formula, symmetry, system, functional, result, observed
Hf4GaC2As, "P-6m2, No. 187", -, r2SCAN meta-GGA, mean interband ε2 from 800 to 2500 nm 18, -
ZrGe (zirconium monogermanide), "Cmcm, No. 63", -, r2SCAN meta-GGA, "electrons per atom (filled shells, Zr 4d) 3.2; band centre from the Fermi level (filled shells, Zr 4d) -2.42 eV; electrons per atom (filled shells, Ge 4s) 1.3; band centre from the Fermi level (filled shells, Ge 4s) -9.62 eV; electrons per atom (filled shells, Ge 4p) 2.9; band centre from the Fermi level (filled shells, Ge 4p) -3.73 eV", -
Cs2TlAg3Cl6, "P4/mmm, No. 123", -, r2SCAN+rVV10, field gradient Vzz (Cs) 4.52 ×10²¹ V/m²; field gradient's asymmetry (Cs) 0.00; quadrupole coupling size (Cs) 0.375 MHz; highest NQR line (Cs) 0.080 MHz; field gradient Vzz (Tl) -0.44 ×10²¹ V/m²; field gradient's asymmetry (Tl) 0.00, -
Tl3ThF7, "Cm, No. 8", -, r2SCAN meta-GGA, calculated least direct gap with spin-orbit coupling 4.53 eV, -
PdCrO4, Cmcm, -, r2SCAN meta-GGA, magnetic moment 0.00 μB/atom, -
BaSrIr2Si2, "P4mm, No. 99", -, r2SCAN+rVV10, states at Fermi level with spin-orbit coupling 0.48 per eV per atom, -
Ca5Mg3, "Cmmm, No. 65", -, r2SCAN meta-GGA, absorption of a small sphere in water (400 to 700 nm) 52 μm²/μm³; absorption of a small sphere in water (700 to 1350 nm) 3.8 μm²/μm³, -
LaCoC2, "Cc, No. 9", -, r2SCAN meta-GGA, calculated band gap 0.00 eV, -
BaCaMnS3, "Pnma, No. 62", -, r2SCAN meta-GGA, calculated band gap 1.83 eV, -
ScCu2Au, "I4/mmm, No. 139", -, r2SCAN meta-GGA, states at the Fermi level per eV per atom of its element (Sc 3d) 0.64; states at the Fermi level per eV per atom of its element (Cu 3d) 0.070; states at the Fermi level per eV per atom of its element (Au 5d) 0.072, -
SrCoSi2, "R-3m, No. 166", -, r2SCAN meta-GGA, magnetisation 0.14 T; spin polarisation at Fermi level -39 %, -
Np3O8 (trineptunium octoxide), "Cmmm, No. 65", 237Np Mössbauer spectroscopy, r2SCAN meta-GGA, mean isomer shift against NpAl2 -42 mm/s, -
AgSbAsO6, "C2/c, No. 15", -, r2SCAN shifted to the HSE06 gap, refractive index at 589 nm (along b) 2.43; refractive index at 589 nm (at 43° from c) 2.65; refractive index at 589 nm (at 45° from a) 5.35, -
AgZn4Al, "F-43m, No. 216", -, r2SCAN meta-GGA, formation energy 0.05 eV/atom, -
C8H6Cl3NO, Pc, -, r2SCAN+rVV10, formation energy -0.23 eV/atom, -
YCuSbO, "P4/nmm, No. 129", -, r2SCAN meta-GGA, volume 18.6 Å³/atom, -
double perovskite cesium sodium iron chloride, -, -, HSE06 hybrid DFT, sizes of the largest moments within atomic spheres (Fe) 4.13 μB, "ordered moment = 3.4 μB (for Fe, 1.5 K, neutron powder diffraction)"
TiFeRuGa, "I-4m2, No. 119", -, r2SCAN meta-GGA, states at the Fermi level per eV per atom of its element (Ti 3d) 0.16; states at the Fermi level per eV per atom of its element (Fe 3d) 0.59; states at the Fermi level per eV per atom of its element (Ru 4d) 0.18; states at the Fermi level per eV per atom of its element (Ga 4s) 0.004; states at the Fermi level per eV per atom of its element (Ga 4p) 0.049, -
AgAlSe2 (silver aluminum diselenide), "P3m1, No. 156", -, r2SCAN meta-GGA, volume 21.4 Å³/atom, AgAlSe2 (I-42d): volume = 23.83 Å³/atom (diffraction)
C4H5N3I2, "P-1, No. 2", -, r2SCAN+rVV10, electron effective mass 1.10 m_e, -
Sr5In, "C2/m, No. 12", -, r2SCAN meta-GGA, elastic constant (C46) -2.7 GPa, -
Sr10Ca, C2/m, -, r2SCAN meta-GGA, nearest neighbours (Sr–Sr) 4.21 Å; nearest neighbours (Sr–Ca) 4.22 Å, -
FeCo2Ga4, "I4/mmm, No. 139", -, r2SCAN meta-GGA, mean Bader basin volume (Fe) 12.3 Å³; mean Bader basin volume (Co) 12.6 Å³; mean Bader basin volume (Ga) 13.8 Å³, -
Cs2CeSe2I2, I4/mmm, -, r2SCAN+rVV10, energy above hull 106 meV/atom; cohesive energy 3.77 eV/atom; density 4.61 g/cm³; formation energy with spin-orbit coupling -1.741 eV/atom, -
Cu2Au2Se7, "P-1, No. 2", -, r2SCAN+rVV10, hole mass (at 10° from [101]) 0.47 m_e; hole mass (at 19° from [110]) 1.1 m_e; hole mass (at 18° from [1−1−1]) 2.6 m_e, -
La2AlGe3, "Imm2, No. 44", -, r2SCAN meta-GGA, "electrons per atom (filled shells, Ge 4s) 1.3; band centre from the Fermi level (filled shells, Ge 4s) -9.15 eV; electrons per atom (filled shells, Ge 4p) 2.8; band centre from the Fermi level (filled shells, Ge 4p) -3.35 eV", -
Sr3MgIrO6, "R-3c, No. 167", -, r2SCAN shifted to the HSE06 gap, refractive index at 589 nm (across c) 1.42; refractive index at 589 nm (along c) 0.44, -
ordered PdTe1.6Se0.4, "Cm, No. 8", -, r2SCAN+rVV10, states at the Fermi level 0.43 per eV per atom, -
IrCu5Ga2, "Pbam, No. 55", 193Ir Mössbauer spectroscopy, r2SCAN meta-GGA, isomer shift against Ir metal (Ir) -0.47 mm/s, -
K3Pr(PO4)2, "P21/m, No. 11", -, r2SCAN shifted to the HSE06 gap, refractive index at long wavelengths 1.65; electronic permittivity 2.71; refractive index at 589 nm 1.66; birefringence at long wavelengths 0.010; birefringence at 589 nm 0.011; Abbe number 67, -
K3YTe2O9, "P63/mmc, No. 194", -, r2SCAN meta-GGA, formation energy -1.97 eV/atom, -
ordered LaBr2.5Cl0.5, "Pm, No. 6", -, r2SCAN+SOC, valence split off energy 0.55 eV; valence spin splitting 0.00 meV; valence spin splitting coefficient α 0.06 eV Å; conduction spin splitting 7 meV, -